Calculated properties

| Compound | Symmetry | Case | Theory | Atomic volume [Å³ per atom] | lab value |
|---|---|---|---|---|---|
| HfTi2Ga4 | Immm | at 16 GPa | r²SCAN | 14.8 | - |
| tetragonal Ba4CuAgAu2O8 | I4/mmm | at 10 GPa | r²SCAN | 15.8 | - |
| cubic BaSrNb2O6 | Fm-3m | - | PBEsol | 13.2 | - |
| trigonal CaZn5As4 | P-3m1 | - | PBEsol | 19.2 | - |
| trigonal Nb10Pb7 | P-31m | -0.8% biaxial strain in the (0001) plane | r²SCAN+SOC | 21.0 | - |
| tetragonal Ag5Cu3 | I4mm | - | HSE06 | 15.6 | - |
| YRu3AlSn | P63/mmc | - | PBEsol | 17.9 | - |
| NbCrPt6 | P-6m2 | - | MACE-MPA-0 (machine-learned potential) | 15.5 | - |
| monoclinic Rb2TlTb3S6 | C2/m | - | MACE-MPA-0+D3(BJ) (machine-learned potential) | 26.5 | - |
| hexagonal CrMoP2 | P-6m2 | P-6m2 order with 19% unlike pairs | PET-OMat-S (machine-learned potential) | 13.5 | - |
| NbAu6Ni | P4/mmm | - | PET-OMat-S (machine-learned potential) | 17.1 | - |
| rhombohedral Ge6PbTe8 | R-3 | - | r²SCAN+rVV10 | 30.7 | - |
| Mg3Ga2P4 | C2/c | at 6 GPa | PBEsol | 18.0 | - |
| triclinic InC4S2F2 | P-1 | - | rev-vdW-DF2 | 15.2 | - |
| tetragonal NiCu3Al | I4mm | - | HSE06 | 12.1 | - |
| BaSiH6 | Fm-3m | - | HSE06 | 17.2 | - |
| orthorhombic BaCu2Se2 | - | +2.4% biaxial strain in the (001) plane | MACE-MPA-0 (machine-learned potential) | 23.1 | unstrained BaCu2Se2 (Pnma): volume = 21.75 Å³/atom (diffraction) |
| CsInHgSe2 | Cmme | - | r²SCAN+SOC | 36.1 | - |
| rhombohedral MgCd2Hg2Te5 | R3m | - | PET-OMat-S+D3(BJ) (machine-learned potential) | 34.5 | - |
| trigonal Hf3Zr2VN6 | P3m1 | +1% biaxial strain in the (0001) plane | r²SCAN+D3(BJ) | 11.3 | - |
| rhombohedral Ta7Co6 | R-3m | - | EAM (force field) | 14.6 | - |
| hexagonal In2SnC | P6_3/mmc | - | r²SCAN+SOC | 19.9 | - |
| rhombohedral Mg2Hg3Zn2Te7 | R3m | - | PBEsol | 32.3 | - |
| orthorhombic Mo3VTe8 | Imm2 | - | rev-vdW-DF2 | 25.0 | - |
| monoclinic Co2NiPd | P2_1/m | - | PBEsol | 11.6 | - |
| cubic AuAg | Pm-3m | - | WC | 17.1 | - |
| monoclinic MgZn3Cd2S2Se4 | Cm | - | r²SCAN | 24.1 | - |
| orthorhombic Ge2Si7C | Imm2 | - | GFN1-xTB (tight binding) | 20.1 | - |
| hexagonal LiO | - | - | ωB97X | 8.2 | volume = 8.37 Å³/atom (diffraction) |
| ReB3 | R-3m | - | PET-OMat-S (machine-learned potential) | 9.2 | - |
| tetragonal Nb2CoCu | I4/mmm | -3% uniaxial strain along [110] | PBEsol | 13.9 | - |
| orthorhombic RuNiAl | Cmcm | - | MACE-MPA-0 (machine-learned potential) | 12.9 | - |